Calculated properties

Compound; Space group; Case; Theory; Remark; Volume [Å³/atom]; experiment
N-niobium pentoxide; C2/m, #12; biaxially strained by -3.6% in the (001) plane; DFT (r2SCAN); doubtful: the cell isn't fully relaxed; 13; unstrained Nb2O5 (C2/c): volume 11.91 Å³/atom (diffraction)
Hg₂STe; I-42d, #122; -; DFT (LDA); -; 29; -
Dy2BiO2; I4/mmm; at 5 GPa; PET-OMat-S (machine-learned potential); -; 19; -
LaPdCuLi; R3m, #160; -; PET-OMat-S (machine-learned potential); -; 20; -
Ba₂ZnBi₂; Ibam, #72; -2.4% [010] uniaxial strain; hybrid DFT (HSE06); -; 37; unstrained Ba2ZnBi2 (Ibam): volume 36.96 Å³/atom (200 K, diffraction)
copper cadmium tin selenide; Pmm2, #25; -; DFT (PBEsol); -; 24; Cu2CdSnSe4 (I-42m): volume 24.26 Å³/atom (diffraction)
CSi₅; R32, #155; biaxially strained by -0.5% in the (0001) plane; GFN1-xTB (tight binding); -; 17; -
GeSb₄Se₇; P-3m1, #164; -; vdW-DF2; -; 31; -
Rb2SnPbAsBi; Pm; -; DFT (PBEsol); -; 37; -
WNi8; I4/mmm; -1.2% uniaxial strain along [100]; DFT (r2SCAN); -; 11; -
Pt2Co5Ni3; P3m1; at 20 GPa; DFT (PBEsol); -; 11; -
Ir₂CoPdSi₂; P3m1, #156; -; DFT (PBEsol); -; 13; -
Hf₃TiTa₄Si₄; Amm2, #38; -; DFT (PBEsol); -; 17; -
FePd₈; I4/mmm, #139; -; SOGGA; -; 14; -
A15 Cr₃Pt; -; biaxially strained by +0.75% in the (111) plane; DFT (PBEsol); -; 12; unstrained Cr3Pt (Pm-3n): volume 13.03 Å³/atom (diffraction)
niobium ditelluride; P6₃/mmc, #194; -; rev-vdW-DF2; -; 26; NbTe2 (C2/m): volume 26.20 Å³/atom (diffraction)
Zr6FeBi2; P-62m; -; hybrid DFT (HSE06); -; 22; -
Ta3Nb4Ir6; R-3m; -; DFT (PBEsol); -; 16; -
HfTi₅Sn₂O; Cm, #8; -; DFT (PBEsol); -; 16; -
Ba₂Li₂HfS₅; C2/m, #12; -; DFT (PBEsol); -; 22; -
V4C2SnGe; P-6m2; -; DFT (r2SCAN); -; 13; -
In₃GaN₃Sb; P3m1, #156; +0.5% [0001] uniaxial strain; rev-vdW-DF2; -; 19; -
Gd₆CoTe₂; P-62m, #189; -3% [0001] uniaxial strain; DFT (PBEsol); -; 25; -
HfTi3CrC5; R3m; -; PET-OMat-S (machine-learned potential); -; 10; -